DFT results

r2SCAN predicts that BaRh2P2 (space group I4/mmm) has a unit-cell edge length a of 3.938 Å, a lattice parameter c of 12.79 Å, a ρ of 6.785 g/cc and a mean NN distance of 2.553 Å. When it is measured, a = 3.939, c = 12.576 Å (ThCr2Si2-type tetragonal, ceramic, 300 K, powder XRD).

r2SCAN predicts that NaTlIn2Cl4 (space group P2/m) has a Na-site bond length averaged over the 6 nearest neighbours of 2.945 Å.

HSE06 gives MgRh2PtB (space group P4/mmm) a minimum optical phonon frequency ω_min at the Γ point (imaginary modes negative) of 101.9 cm-1.

r2SCAN gives CoSnCl4F2 (space group P-1) a heat of formation of -1.50 eV/atom.

LDA gives CsAlF4 (space group P4/mmm) (remark: without LO-TO splitting) a maximum zone-center phonon frequency (no LO-TO splitting) of 698 cm-1.

PBEsol predicts that B5N2P2As (space group I-4m2) (-2% [001] uniaxial strain) has a strain-induced change in total energy of 4.672 meV atom⁻¹ and a uniaxial stress (tension positive) of -7.640 GPa.

CAM-B3LYP predicts that Li5TaO5 (space group C2/m) has a volume per atom of 9.6 A^3/atom.

PBEsol gives CrCdAlF6 (space group P312) (remark: doubtful: it relaxed to a cell whose proportions differ from the given one's by over 8%) a magnetic moment per atom of 0.33 μ_B/atom.

HSE06 predicts that SrCd2Bi2 (space group C2/m) (lattice fixed to that of SrZn2Bi2) (remark: without LO-TO splitting) has a maximum zone-center phonon frequency (no LO-TO splitting) of 136 cm-1.

MS1 predicts that wurtzite CdTe (space group P63mc) has a calculated lowest direct bandgap of 0.949 eV. Measurements on CdTe (P63mc) find a band gap of 1.47 eV (film, UV-Vis absorption).

r2SCAN gives Sc3Pd2Cu (space group P4/mmm) an unscreened plasma energy averaged over polarisation directions of 5.598 eV, an intraband plasma frequency ωp (E ∥ ab) of 5.993 eV, a ħω_p,c of 4.710 eV, a bulk resistivity × MFP, directional mean of 9.440 10⁻¹⁶ Ω m², a resistivity–mean free path product in the basal plane of 8.313 10⁻¹⁶ Ω m² and a c-axis resistivity–mean free path product of 12.95 10⁻¹⁶ Ω m².

OFR2 predicts that Hf2Nb2CN3 (space group Pmmm) has a mean density of states in a window of roughly ±0.2 eV centred on EF of 0.384 states/eV per atom.

PBEsol gives Ba2CaMgZn2Se6 (space group C2/m) a heat of formation of -1.46 eV/atom.

HSE06+BSE gives SrHOI (space group P63mc) a refractive index n at 589 nm with electron-hole interaction of 2.006.

r2SCAN predicts that Sr4SSe3 (space group P4/mmm) has a static relative permittivity of 10.7.

r2SCAN+D3(BJ) predicts that HfTiSn2S4Se4 (space group P1) has a heat of formation of -0.98 eV/atom.

HSE06+D3(BJ) predicts that HfNI (space group P4/nmm) has a heat of formation of -1.67 eV/atom.

SevenNet-0 (machine-learned potential) gives Ir3CuAl4 (space group P4/mmm) a minimum optical phonon frequency ω_min at the Γ point (imaginary modes negative) of 43.82 cm-1.

PET-MAD-S 1.6 (machine-learned potential) gives Ga2SbTe4 (space group I4/m) a heat of formation of -0.22 eV/atom.

LDA predicts that InAl2AsP2 (space group P3m1) (remark: without LO-TO splitting) has a maximum zone-center phonon frequency (no LO-TO splitting) of 438 cm-1.

r2SCAN predicts that Ag2GaBTe3Se (space group P1) has a frequency of the highest optical mode at Γ in the computed cell of 518.1 cm-1 and a mixing energy relative to Ag2GaBSe4 and Ag2GaBTe4 in the I-4 structure of 8.745 meV atom⁻¹.

HISS predicts that Na2Ga2S3Se (space group C2) has an electron effective mass m* of 0.28 m0.

PBEsol predicts that InGaTe2 (space group Pmn21) (remark: without LO-TO splitting) has a maximum zone-center phonon frequency (no LO-TO splitting) of 218 cm-1.

r2SCAN+D3(BJ) gives rock-salt HgO (space group Fm-3m) (remark: doubtful: two programs disagree under rev-vdW-DF2) an energy per atom referenced to the P3221 structure of 119.0 meV atom⁻¹.

PBEsol gives Cd2Be2S3Se (space group Pmm2) a modulus of rigidity (Hill average) of 30.57 GPa, a Young's modulus E in the Hill approximation of 80.45 GPa, a VRH Poisson's ratio of 0.316, a polycrystalline longitudinal elastic wave velocity vl of 5.066 km s⁻¹ and an isotropic aggregate VS of 2.628 km s⁻¹.

r2SCAN predicts that Sc5Ga3N8 (space group P4mm) has a calculated energy gap of 0.78 eV.

HSE06 gives PdAuNiSn2 (space group P3m1) (under biaxial strain of +1% in the (10-10) plane, other dimensions fixed) a minimum optical phonon frequency ω_min at the Γ point (imaginary modes negative) of 54.58 cm-1.

r2SCAN predicts that Ba2CaZnO4 (space group Cmmm) has an electron effective mass m* of 0.36 m0.

r2SCAN predicts that Zr2Co2Ag (space group Immm) ((001) biaxial strain, ε = +0.75%) has a magnetic moment per atom of 0.16 μ_B/atom.

HISS gives SrZnSi (space group P63/mmc) a volume per atom of 23.9 A^3/atom.

DD-r2SCANH+SOC gives 3R-WSe2 a calculated energy gap of 1.39 eV. Experiment gives WSe2 (P63/mmc) a band gap of 1.2 eV (n-type).

PET-OMAD-S (machine-learned potential) gives Hg2AgAlTe4 (space group I-42m) a modulus of rigidity (Hill average) of 14.47 GPa, a Young's modulus E in the Hill approximation of 39.15 GPa, an elastic constant C11 of 56.86 GPa, an elastic constant C12 of 39.13 GPa, an elastic constant C13 of 38.15 GPa and an elastic constant C33 of 53.72 GPa.